Simulation summary

crystal, symmetry, system, measured, method, remark, computed bandgap [eV]
ZrCuGa, P-6m2, "(11-20) surface plane, 4.1 Å thick", -, DFT-PBEsol, -, 0.00
Zr4AgZn, P4/mmm, "(110) surface, 9.2 Å film", -, r2SCAN+D3(BJ)-ATM, -, 0.00
AuAg4, -, "(110) film, about 9 Å thick ({210} on the underlying cubic axes), with In for the outermost Ag", -, BEEF-vdW, -, 0.00
Fe8Si, I4/mmm, "(100) surface plane, 10.9 Å thick", -, DFT-PBEsol, doubtful, 0.00
HfCoSi, P4/nmm, "(100) surface plane, 7.4 Å thick", -, DFT (LDA), -, 0.00
Mg2CdZn2Se5, Imm2, "(100) surface plane, 8.2 Å thick", -, HISS, -, 3.44
PdCu2Sn2, P-6m2, "(11-20) surface plane, 8.8 Å thick", -, optB88-vdW, -, 0.00
half-Heusler ZrPdGe, F-43m, "(110) surface, 6.5 Å film", -, HISS, -, 0.00
NiB, Pnma, "(010) surface plane, 8.9 Å thick", "bulk NiB (Cmcm): band gap 0 eV (metallic, no gap)", BEEF-vdW, -, 0.00
Hf3ZrSe6Te2, Cm, "2D sheet, 1L", -, HISS+SOC, -, 0.71
wurtzite GaP, P6_3mc, -, "GaP (P63mc): band gap 2.19 eV (nanostructure, film, 10 K, photoluminescence excitation)", hybrid DFT (HSE06), -, 2.17
CaSb, R3m, "(11-20) surface plane, 4.8 Å thick", -, HISS, -, 1.11
CuC4N2H4Cl2, C2/m, "2D sheet, 1L", -, PBEsol+SOC, -, 0.49
HfGeS, P4/nmm, -, -, DFT-PBEsol, -, 0.00
TaW3Mo8, Immm, "(001) surface, 14.2 Å film", -, WC, -, 0.00
Si5C3, P3m1, "(11-20) surface plane, 4.8 Å thick", -, DFT (r2SCAN), -, 0.00